Simulation summary

Compound & Symmetry & Theory & Result & experimental value \\
\hline
Ti₄BaN₆ & Cmcm & HSE06 & calculated VBM–CBM gap 1.1 eV & - \\
PtIrBaGe₂ & I4̄m2 & r²SCAN & ΔE_f -0.7 eV/atom & - \\
LaZn4Ge3 & P4/mmm & r²SCAN & ε′(633 nm) -2.9; ε_2 at 633 nm 23 & - \\
B1 RbCl & - & r2SCAN+rVV10 & 11 component of the elastic stiffness tensor in Voigt notation 46.5 GPa; 12 component of the elastic stiffness tensor in Voigt notation 4.6 GPa; 44 component of the elastic stiffness tensor in Voigt notation 4.4 GPa & C11 = 36.1 GPa (cubic, 298 K), C12 = 6.153 GPa (NaCl type, single crystal, 298 K), C44 = 4.7 GPa (295 K) \\
Ga₂Ru₂YC & P4/mmm & r²SCAN & volume 15 Å³/atom & - \\
Fe₂VTaSb₂ & Pm & r²SCAN & 11 component of the elastic stiffness tensor in Voigt notation 231 GPa; 12 component of the elastic stiffness tensor in Voigt notation 104 GPa; 13 component of the elastic stiffness tensor in Voigt notation 58.0 GPa; 22 component of the elastic stiffness tensor in Voigt notation 237 GPa; 23 component of the elastic stiffness tensor in Voigt notation 58.5 GPa; 33 component of the elastic stiffness tensor in Voigt notation 277 GPa & - \\
Cu₄Y₂LaGe₄ & Immm & r²SCAN & occupation n_3d per Cu atom 9.7; Cu 3d-band center vs. E_F (occupied states) -3.15 eV; occupation n_4s per Ge atom 1.4; Ge 4s-band center vs. E_F (occupied states) -8.77 eV; occupation n_4p per Ge atom 3.3; Ge 4p-band center vs. E_F (occupied states) -2.76 eV & - \\
C₁₄H₁₈Cl₂N₂Pt & P2₁/c & HSE06 & calculated VBM–CBM gap 4.0 eV & - \\
Zn₂Cu₂Y & I4/mmm & r²SCAN & Y 4d contribution to N(E_F) in states per eV per Y atom 0.97; Cu 3d contribution to N(E_F) in states per eV per Cu atom 0.094; Zn 3d contribution to N(E_F) in states per eV per Zn atom 0.008 & - \\
B19 IrMo & - & r²SCAN & modulus of elasticity in shear 182 GPa; tensile modulus 462 GPa; ν 0.27; mass density 16.2 g cm⁻³; bulk modulus 332 GPa; A^U 0.13 & - \\
CdSe₂O₅ & C2/c & r²SCAN & average partial charge on cadmium by Bader partitioning 1.44 e; average partial charge on selenium by Bader partitioning 2.09 e; average partial charge on oxygen by Bader partitioning -1.12 e & - \\
Sn₂Au₂La & P4/nmm & r²SCAN & ε′(633 nm) -2.0; ε_2 at 633 nm 22 & - \\
RuMn₂Te₆ & P3̄1m & r2SCAN+rVV10 & Mn-site μ_spin magnitude (incl. SOC) 3.63 Bohr magnetons; Ru-site μ_spin magnitude (incl. SOC) 0.34 Bohr magnetons & - \\
Nb₂₅Ba₄O₄₀ & P2/m & r²SCAN & first-neighbor distance r(Nb–O) 1.95 angstrom; first-neighbor distance r(Ba–O) 2.84 angstrom & - \\
Sc6As5Se & C2/m & r²SCAN & first-neighbor distance r(Sc–As) 2.69 angstrom; first-neighbor distance r(Sc–Se) 2.78 angstrom & - \\
GaFeDy₃Se₇ & P6₃ & r2SCAN shifted to the HSE06 gap & refractive index in the long-wavelength limit 2.61; high-frequency dielectric constant 6.80; index of refraction at 589 nm 2.76; long-wavelength birefringence 0.053; 589 nm birefringence 0.078; direct absorption edge (α = 1 μm⁻¹) 2.55 eV & - \\